We ran LDA+U on a sheet of VCl3 (remark: not the ground state) and found that its net spin moment is 0.00 Bohr magnetons per atom.
Measurements on SiO2 (quartz, P3121) at ambient pressure find a static permittivity of 4.5 (approximate). When α-quartz SiO2 in P3221 (at 3 GPa) is calculated with DFT-PBEsol, the total (electronic + ionic) dielectric constant is 4.9.
We ran DFT (LDA) on As2In4PSb in R3m, no. 160 (+3% (0001) biaxial strain, out-of-plane dimension fixed) and found that its strain energy is 20.28 meV atom⁻¹ and its half-trace of the in-plane stress tensor (compression negative) is 3.542 GPa.
In the lab, unstrained Mo (Im-3m) shows a band gap of 0 eV (a metal, no gap). We ran optB88-vdW on body-centered cubic Mo (biaxial ε∥ = -0.75%, (001) plane) and found that its calculated band gap is 0.00 eV.
In experiments on Sr2GaSbO6 (tetragonal, I4/m), the density is 6.22 g/cm³. We ran DFT-PBEsol on Sr2GaSbO6 in P4/mbm and found that its a-axis lattice constant is 5.493 angstrom, its c-axis lattice parameter is 8.140 angstrom, its density is 6.257 g/cm³, its nearest-neighbor distance averaged over all atoms is 2.090 angstrom and its d_min(Ga–any atom) is 1.943 angstrom.
We ran rigid-ion Morse (force field) on BaO6SrTi2 in Amm2, no. 38 (remark: doubtful) and found that its configurational energy (Imm2 ordering taken as zero) is -5.666 meV atom⁻¹.
When MoS8TaW2 in P-6m2, no. 187 (biaxial ε∥ = +0.5%, (0001) plane) is calculated with PBE+D3(BJ), the a-axis lattice constant is 3.206 angstrom, the c-axis lattice parameter is 24.05 angstrom, the density is 6.989 g/cm³, the nearest-neighbor distance averaged over all atoms is 2.424 angstrom, the minimum first-shell distance around W is 2.418 angstrom and the distance from tungsten to the furthest atom in its first coordination sphere is 2.418 angstrom.
Measurements on unstrained MoS4W (alloy, P63/mmc) find a smallest direct gap of 1.85 eV (photoluminescence). When MoS4W in Pmma, no. 51 (lattice fixed to that of WMoSe4) is calculated with r²SCAN+rVV10, the calculated Eg (direct) is 1.459 eV.
We ran SevenNet-l3i5 (machine-learned potential) on Ga2MnTi in Cmmm, no. 65 (biaxial ε∥ = +1.5%, (001) plane) and found that its strain energy is 2.080 meV atom⁻¹ and its half-trace of the in-plane stress tensor (compression negative) is 1.449 GPa.
When As2Cu3I2Ta in Cmm2, no. 35 (biaxial ε∥ = -1.5%, (010) plane) is calculated with DFT-PBEsol, the effective mass of electrons is 0.88 m₀.
We ran DFT (r2SCAN) on ReTa in Cmmm, no. 65 and found that its ΔEf is -0.25 eV per atom.
When WRe3 in Pmma is calculated with DFT-PBE (remark: doubtful: it includes the strain energy of another functional's geometry), the ΔEf is 0.22 eV per atom.
When NiO6Ti2Zn in R3, no. 146 is calculated with PW91 (remark: doubtful: it includes the strain energy of another functional's geometry), the ΔEf is -2.33 eV per atom.
We ran DFT-PBEsol on a two-dimensional (2D) nanosheet of OSn (ε_biax = +1.6% in plane) and found that its nearest-neighbor distance averaged over all atoms is 2.126 angstrom, its thickness between the outermost atoms is 2.651 angstrom, its minimum first-shell distance around Sn is 2.126 angstrom and its distance from tin to the furthest atom in its first coordination sphere is 2.168 angstrom.
When SbTaAs2Cl2 in P-6m2 is calculated with PBE+D3(BJ), the ΔEf is -0.21 eV per atom.
We ran MACE-MPA-0 (machine-learned potential) on InN4Sc2Y in P4mm, no. 99 (remark: without LO-TO splitting) and found that its highest Γ-point phonon frequency is 592 1/cm.
We ran BLYP on GaO4YZn in R3m, no. 160 (biaxial ε∥ = +1.6%, (10-10) plane) and found that its effective mass of electrons is 0.35 m₀.
We ran hybrid DFT (HSE06) on a two-dimensional (2D) nanosheet of Bi4Sb2Te9 (ε_biax = +1% in plane) and found that its electron affinity (EA) is 4.40 eV.
When BaO6SnTi2 in P4/mmm, no. 123 is calculated with DFT-PBEsol, the density is 6.061 g/cm³, the nearest-neighbor distance averaged over all atoms is 2.124 angstrom, the a-axis lattice constant is 3.947 angstrom, the c-axis lattice parameter is 7.874 angstrom and the mean distance d_avg of the 12 nearest atoms from the Sn site is 2.766 angstrom.
We ran DFT-PBEsol on Hf2TiVO8 in Cm (+2.4% biaxial strain in the (001) plane) and found that its net spin moment is 0.08 Bohr magnetons per atom.
We ran DFT (r2SCAN) on CoSO4 in Cmcm and found that its net spin moment is 0.50 Bohr magnetons per atom.
When Se6SnWZr in P3m1, no. 156 (at 6 GPa) is calculated with rev-vdW-DF2, the relative change in volume ΔV/V0 is -11.45 %.
When AlLa2O6Sc in P4/mmm, no. 123 (at 5 GPa) is calculated with DFT-PBE, the a-axis lattice constant is 3.937 angstrom, the c-axis lattice parameter is 7.738 angstrom, the density is 6.171 g/cm³ and the nearest-neighbor distance averaged over all atoms is 2.071 angstrom.
When O6Pb2SnTi in R3m, no. 160 (+0.8% [0001] uniaxial strain) is calculated with DFT-PBE, the a-axis lattice constant is 5.728 angstrom, the c-axis lattice parameter is 14.30 angstrom, the density is 8.299 g/cm³, the nearest-neighbor distance averaged over all atoms is 2.081 angstrom, the minimum first-shell distance around Sn is 2.034 angstrom and the distance from tin to the furthest atom in its first coordination sphere is 2.148 angstrom.
When BInSb2 in R3m, no. 160 (at 1 GPa) is calculated with DFT (r2SCAN), the a-axis lattice constant is 4.113 angstrom, the c-axis lattice parameter is 21.14 angstrom, the density is 5.937 g/cm³, the nearest-neighbor distance averaged over all atoms is 2.431 angstrom, the minimum first-shell distance around In is 2.711 angstrom and the distance from indium to the furthest atom in its first coordination sphere is 2.794 angstrom.
We ran PET-OMAD-S (machine-learned potential) on Hf2O8TiZr in P-4m2, no. 115 (biaxial ε∥ = +0.8%, (001) plane) and found that its strain energy is 1.473 meV atom⁻¹ and its half-trace of the in-plane stress tensor (compression negative) is 2.221 GPa.
When Cu2Mg in I4/mmm, no. 139 (ε = +3% along [100], all other strain components zero) is calculated with DFT-PBE, the near-Fermi-level density of states (DOS, window half-width ≈ 0.2 eV) is 0.324 states/eV per atom, the mean Fermi speed is 10.47 10⁵ m/s and the tension-positive uniaxial stress is 2.127 GPa.
We ran DFT-PBEsol on Li2MoO4Zr in P-6m2, no. 187 (biaxial ε∥ = -3%, (0001) plane) (remark: doubtful) and found that its (0001) out-of-plane strain is 1.702 %.
In the lab, unstrained AlPS4 (P222) shows a volume of 23.99 Å³/atom (diffraction). When AlPS4 in P-42c (+2.4% biaxial strain in the (001) plane) is calculated with PET-MAD-S 1.6+D3(BJ) (machine-learned potential), the average volume per atom is 24.5 A^3/atom.
When CdHgSe2 in P-4m2, no. 115 is calculated with HSEsol, the calculated band gap is 0.62 eV.
We ran HSEsol on a sheet of YCl3 and found that its valence band maximum below the vacuum level is 9.36 eV.
We ran DFT-PBEsol on TlCuMnN2 in P-4m2 and found that its density is 7.515 g/cm³, its nearest-neighbor distance averaged over all atoms is 2.134 angstrom, its a-axis lattice constant is 3.508 angstrom, its c-axis lattice parameter is 6.301 angstrom and its mean distance d_avg of the 4 nearest atoms from the Mn site is 1.941 angstrom.